Calculated properties

| Crystal | Symmetry | Case | Functional | Remark | Formation energy [eV per atom] | measured |
|---|---|---|---|---|---|---|
| CoNi₄Si₁₀ | Immm | - | PET-OMat-S (machine-learned potential) | - | -0.39 | - |
| TaNb₂VO₁₀ | Pm | - | MS2 | doubtful: it includes the strain energy of another functional's geometry | -2.60 | - |
| YAlO3 | R3m | - | DFT (PBE) | - | -3.16 | YAlO3 (perovskite, Pnma): formation enthalpy = -1813.4 kJ/mol, or -3.7589 eV/atom (298 K) |
| wurtzite MgSe | P63mc | - | PET-MAD-S 1.6 (machine-learned potential) | - | -1.47 | MgSe (Fm-3m): formation enthalpy = -293 kJ/mol (powder, tabulated experimental enthalpy) |
| ZrTiFeCo₃ | P-3m1 | - | DFT (PBE) | - | -0.30 | - |
| Ba₅ZrV₄O₁₅ | P1 | - | PBE+U | - | -3.06 | - |
| YScTi₂O₇ | C2 | - | SevenNet-l3i5 (machine-learned potential) | - | -3.31 | - |
| zinc-blende GaAs | - | - | DFT (PBE) | - | -0.35 | formation enthalpy = -17 kcal/mol (298 K) |
| TaNb₂Mo₃Co₇ | R3m | - | SevenNet-l3i5 (machine-learned potential) | - | -0.19 | - |
| PdAuAgBi | R-3m | - | MACE-MPA-0 (machine-learned potential) | - | -0.07 | - |
| ordered Cd₀.₅Zn₀.₅S | P3m1 | P3m1 order with 12% unlike pairs | rSCAN | doubtful: it includes the strain energy of another functional's geometry | -0.85 | - |
| TiMoCo₄ | F-43m | - | DFT (PBEsol) | - | -0.14 | - |
| NiAuSn₈ | C222 | - | SevenNet-l3i5 (machine-learned potential) | - | -0.09 | - |
| TiTaO₄ | P-4m2 | - | DFT-LDA | - | -3.14 | - |
| TiMoS4 | P-6m2 | - | rev-vdW-DF2 | - | -1.24 | - |
| NbSi4C5 | R3m | - | DFT (PBE) | - | -0.10 | - |
| PbSrIr2O6 | P-6m2 | - | SevenNet-l3i5 (machine-learned potential) | - | -1.11 | - |
| Hf₃TaN₄ | R-3m | - | rVV10 | doubtful: it includes the strain energy of another functional's geometry | -1.54 | - |
| zinc-blende AlAs | F-43m | - | DFT (r2SCAN) | - | -0.63 | formation enthalpy = -27.8 kcal/mol (298 K) |
| A15 Mo₃Ge | Pm-3n | - | MACE-MPA-0 (machine-learned potential) | - | -0.16 | formation enthalpy = -21 kJ/mol |
| Sc2PbSnO6 | R-3 | - | DFT-LDA | - | -2.63 | - |
| ZrSi5N8 | I-4 | - | PET-OMat-S (machine-learned potential) | - | -1.02 | - |
| Pr₂Ni₃Ge₅ | Ibam | - | DFT (PBE) | - | -0.66 | - |
| Ru₂Co₃Si₁₀ | I4/mmm | - | DFT (PBE) | - | -0.31 | - |